Simulation summary

intermetallic PdAl (P2₁3, #198) was studied in r2SCAN, where its lattice parameter along the a axis equals 4.865 Å. As measured, it has a = 4.867 Å (FeSi type (B20), high-temperature phase).

Within ωB97M-V//ωB97X-D3(BJ), the gas-phase dissociative ionization e⁻ + GaMe2Ph → GaMe2⁺ + Ph + 2 e⁻ (remark: not checked against measurements) is found to have a thermochemical threshold E_th(0 K) of 9.63 eV.

An O atom (neighbours In at 2.02 Å (which has 5 O), In at 2.06 Å (6 O), In at 2.16 Å (5 O)) in amorphous In-Zn oxide (In:Zn = 1:1) (defect-free, quenched sample 1, 1 eV broadening, energy scale calibrated to ZnO's measured peak) was studied in r²SCAN with half a core hole (remark: such values missed their lab check; a learned potential made the glass), where its leading-edge position of the O K-edge XAS at σ_abs = 0.25 Mb equals 531.17 eV, its centroid energy of the O K-edge absorption spectrum between 528 and 548 eV equals 538.31 eV, its O K-edge NEXAFS peak position (1st of 2) equals 533.4 eV and its position of the 2nd of 2 oxygen K-edge absorption peaks equals 538.9 eV.

the Σ83 (735)[11-2] symmetric tilt grain boundary in CsCl-type RhAl was studied in r2SCAN, where its nearest-neighbor Al-Al distance (shortest) equals 2.50 Å, its shortest Al–Rh interatomic distance equals 2.34 Å and its nearest-neighbor Rh-Rh distance (shortest) equals 2.69 Å.

Within r²SCAN+rVV10, HfCl4 adsorbed on a full inhibitor layer of butanethiol (bound by BuSH + OH* → C4H9S* + H2O; 3.0 per nm²) on hydroxylated m-ZrO₂(1̄11), bridging OH coverage 4.5 nm⁻² (1.33 nm² supercell) (remark: not checked against measurements) is found to have a molecular E_ads, negative for exothermic adsorption of -2.56 eV.

Within B2GP-PLYP-D3(BJ)//ωB97X-D3(BJ), the gas-phase DEA reaction ZnHF + e⁻ → ZnH⁻ + F (remark: not checked against measurements) is found to have a thermochemical threshold E_th(0 K) of 4.74 eV.

Within HISS, a vacancy of Hf in HfSiO4 (I41/amd) (net spin 1 μB at charge -1 and 0 μB at charge -2) (remark: one charge is never the lowest (negative U); from an extrapolated curve; such barriers missed their lab check, and real ones can be far lower) is found to have a classical activation energy for hole capture at charge -2, from the CC diagram of 0.10 eV.

Within r²SCAN+rVV10, a freestanding HfO₂ membrane with (110) faces and 6 cation layers, derived from the tetragonal P42/nmc polymorph (Miller indices referred to a 3.6 × 3.6 × 5.2 Å cell, NH substituted for O, 2 per 26 Å² surface cell on each side) (remark: not checked against measurements) is found to have a bulk energy of the parent phase with respect to monoclinic P21/c bulk of 127.8 meV per cation.

An In atom (bonded to 5 O; to 6 O without the defect; 2.58 Å from the defect) at an O vacancy (charge +2; the missing O was bonded to 1 In and 3 Zn; nearest metals Zn at 1.9 Å, Zn at 2.1 Å, In at 2.6 Å, Zn at 2.9 Å and Ga at 3.3 Å) in non-crystalline InGaZnO₄ formed by cooling at 270 kelvin per picosecond was studied in r2SCAN (remark: such values missed their lab check, which had only other elements; a learned potential made the glass; includes a lasting rearrangement of the glass), where its ¹¹⁵In quadrupole coupling C_Q (eQV_zz/h) equals 186 MHz and its asymmetry parameter of the nuclear quadrupole interaction equals 0.59.

Within r2SCAN, S incorporated on the Co sublattice in cobalt disilicide (Fm3̄m, #225) is found to have a relaxation volume in a 192-site supercell of 9.2 Å^3, a nearest defect atom–Si distance of 2.52 Å and a Bader net charge of the sulfur atom forming the defect of -1.40 e.

Within DD-RSH-CAM, N incorporated on the Sb sublattice in gallium antimonide (remark: an unsure finite-size correction; spin-orbit coupling matters here, and is left out; may be too deep; a charge may not be stable) is found to have a double acceptor level (2-/-) above E_v of 0.85 eV and a double acceptor level (2-/-) below E_c of 0.16 eV.

Within r2SCAN, an O atom (bonded to 3 In and 1 Zn; 2.68 Å from the defect) at interstitial H (charge -1; as a hydroxyl; nearest metals In at 2.5 Å, In at 2.8 Å, In at 2.8 Å, Ga at 2.8 Å and Zn at 2.9 Å) in non-crystalline In–Ga–Zn oxide with [In]:[Ga]:[Zn] = 10:1:1 (remark: not checked against measurements; a learned potential made the glass; it may ionize in a larger cell; metals trap two of the electrons, and in HSE06 such forms are almost never as stable as charge +1; includes a lasting rearrangement of the glass; without the cell's charged background, about 0.2 eV higher per unit of positive charge; with the core hole its sign may differ) is found to have an initial-state O 1s binding energy relative to the average for oxygen in the defect-free film of 0.05 eV and an initial-state ΔBE(O 1s) vs. the same atom without the defect of -0.30 eV.

rutile nickel fluoride was studied in optB88-vdW//rev-vdW-DF2 (remark: not checked against measurements; open d shells are described poorly without a U), where its heat of formation equals -1.89 eV atom⁻¹. Experimentally, it has a formation enthalpy of -651 kJ/mol (298 K, thermochemical tables).

The Fe interstitial in gallium arsenide was studied in r2SCAN, where its Q_Bader(Fe), q = +2 equals 0.72 e, its Q_Bader(Fe), q = +1 equals 0.55 e and its Q_Bader(Fe), q = 0 equals 0.33 e.

Within transition-state theory on r²SCAN+rVV10, the reaction [C11H19O2]* + RuO4 → [C11H19O2]O2RuO2* at a full inhibitor layer of 2,2,6,6-tetramethyl-3,5-heptanedione (enol) (bound by Hthd + NH2* → C11H19O2* + NH3; 1.7 per nm²) on a-Si₃N₄ with 4.3 NH₂/nm² and 4.3 NH/nm² (A = 1.16 nm², P = 10 Pa) (remark: not checked against measurements; its edge-sharing tetrahedra may be unusually reactive; its electronic state is in doubt; one patch of a glass that a learned potential made; the product can fall back, so it assumes a further step that takes 1 s; the slab has a lower form; with estimated vibrations) is found to have a log10 of the net rate per site in s⁻¹ at 150 °C, ignoring competing reactions of -6.4, a log10 of the net rate per site in s⁻¹ at 250 °C, ignoring competing reactions of -6.2 and a log10 of the net rate per site in s⁻¹ at 350 °C, ignoring competing reactions of -7.3.

Within scalar-relativistic LDA, a free pair of neutral palladium and bismuth atoms (lowest state found, E(AB) − E(A) − E(B)) (remark: not checked against measurements; lacks spin-orbit coupling, which matters here) is found to have an energy relative to the separated atoms at R = 1.2 Å of 134.2 eV, an energy relative to the separated atoms at R = 1.3 Å of 86.07 eV, an energy relative to the separated atoms at R = 1.4 Å of 54.41 eV, an energy relative to the separated atoms at R = 1.5 Å of 33.92 eV, an energy relative to the separated atoms at R = 1.6 Å of 20.44 eV and an energy relative to the separated atoms at R = 1.8 Å of 5.827 eV.